DFT results

Task: estimate the HSE03 result for B2 RhIn (-2% isotropic strain within the (001) plane) (remark: without LO-TO splitting).
Answer: top zone-centre optical mode 179 cm-1

Task: estimate the PET-OMAD-S+D3(BJ) (machine-learned potential) result for In7As2Sb5 [R3m] (remark: without LO-TO splitting).
Answer: top zone-centre optical mode 216 cm-1

Task: estimate the HISS result for BaCuGa intermetallic [P-6m2] (keeping the BaPdGa lattice) (remark: without LO-TO splitting).
Answer: top zone-centre optical mode 151 cm-1

Task: estimate the PET-MAD-S 1.6 (machine-learned potential) result for the barium strontium fluoride BaSrF2 [R-3m] (remark: without LO-TO splitting).
Answer: top zone-centre optical mode 282 cm-1

Task: estimate the r2SCAN+D3(BJ) result for skippenite (Bi2Se2Te) [R-3m] (-0.75% isotropic strain within the (0001) plane) (remark: without LO-TO splitting).
Answer: top zone-centre optical mode 175 cm-1
Experimentally, unstrained Bi2Se2Te (rhombohedral tetradymite-type, R-3m) has a highest zone-centre phonon of 159 cm⁻¹ (300 K, polarised micro-Raman).

Q: What does PET-MAD-S 1.6 (machine-learned potential) give for the barium zinc bismuth phosphide Ba2Zn4Bi3P [C222] ((001)-plane biaxial strain: +3%, cell clamped out of plane) (remark: doubtful: it relaxed to a cell whose proportions differ from the given one's by over 8%; without LO-TO splitting)?
A: The top zone-centre optical mode is 189 cm-1.

Q: What does GFN1-xTB (tight binding) give for the tin silicide SnSi3 [Cm] (+3% isotropic strain within the (001) plane) (remark: without LO-TO splitting)?
A: The top zone-centre optical mode is 456 cm-1.

Task: estimate the DFT-PBEsol result for BaAu2AgZn2 intermetallic [P-3m1] (remark: without LO-TO splitting).
Answer: top zone-centre optical mode 170 cm-1

Task: estimate the PET-OMat-S (machine-learned potential) result for Sc2TiRh3 intermetallic [P4/mmm] (remark: without LO-TO splitting).
Answer: top zone-centre optical mode 287 cm-1

Q: What does PET-MAD-S 1.6 (machine-learned potential) give for VRh3 intermetallic [Pm-3m] (under uniaxial strain of +2.4% in the [001] direction, other dimensions fixed) (remark: without LO-TO splitting)?
A: The top zone-centre optical mode is 226 cm-1.

Q: What does DFT (r2SCAN) give for layered LiNbO2 (-2% uniaxial strain parallel to [11-20]) (remark: without LO-TO splitting)?
A: The top zone-centre optical mode is 725 cm-1.

Task: estimate the DFT (r2SCAN) result for YCuSn intermetallic [P6_3mc] (remark: without LO-TO splitting).
Answer: top zone-centre optical mode 195 cm-1